PtMoO4 (space group C2/c) / r²SCAN / volume: 13.8 Å³/atom
SrPt2Au3 (space group P6/mmm) / r²SCAN / formation energy: -0.48 eV/atom
triclinic Sm3MnFe2O9 (space group P1) / r²SCAN (remark: 4f moments left out; the magnetic order is undecided) / net magnetic moment: 0.23 μB/atom
tetragonal Cs2AgF6 (space group I4/mmm), no spin / r²SCAN+rVV10 / volume: 19.6 Å³/atom
tetragonal KNa2BN2 (space group I4/mmm) / r²SCAN+rVV10 / net magnetic moment: 0.00 μB/atom
orthorhombic CuIrO4 (space group Cmmm) / r²SCAN / largest atomic moment: 0.66 μB / magnetisation: 0.00 T / size of the spin polarisation at Fermi level: 0.0 % / lead of parallel spins over the best other order: -14.7 meV per magnetic atom
orthorhombic Cs2Mn3Te4 (space group C222) / r²SCAN+rVV10 / formation energy: -0.95 eV/atom
orthorhombic EuNiGa (space group Pnma) / r²SCAN / shear modulus: 26 GPa / Young's modulus: 70 GPa
orthorhombic CeRh2Si (space group Cmcm) / GGA-PBE / formation energy: -0.99 eV/atom
rhombohedral Li5Ti4F18 (space group R-3) / r²SCAN / volume: 14.7 Å³/atom
cubic sodium hexafluoroaluminate (space group Fm-3m) / r²SCAN0 / volume: 11.9 Å³/atom; vs observed: Na3AlF6 (P21/c): volume 11.74 Å³/atom (diffraction)
tetragonal MgBeF4 (space group I41/amd) / PBE0 / volume: 9.7 Å³/atom
rhombohedral Cs3Au3Bi2 (space group R-3m) / HSE / theoretical least direct gap: 1.75 eV
monoclinic LiAgTe2F10 (space group C2) / r²SCAN+D4 / volume: 15.0 Å³/atom
orthorhombic YFeAsN (space group Cmcm) / r²SCAN / largest atomic moment: 2.71 μB / magnetisation: 0.00 T / size of the spin polarisation at Fermi level: 0.0 % / lead of parallel spins over the best other order: -273 meV per magnetic atom
triclinic Cs5MnO4 (space group P-1) / r²SCAN / largest atomic moment: 2.98 μB / magnetisation: 0.00 T / lead of parallel spins over the best other order: -41 meV per magnetic atom